1. GeHfO4 in P21/c: DFT-r2SCAN K0 233 GPa; vs measured: GeHfO4 (I41/a): bulk modulus = 242 GPa (high-pressure angle-dispersive powder X-ray diffraction)
2. WTeMo2O12 in P4, -2.25% biaxial strain in the (100) plane, other dimensions held: DFT-r2SCAN (remark: doubtful) me* 0.26 m₀
3. ordered InP0.5As0.5 in R3m: DFT-r2SCAN computed VBM–CBM gap 0.26 eV
4. MgPb2Se2Te in Imm2: PW91 (remark: doubtful) harmonic average of the effective mass of holes over crystal directions 0.211 m₀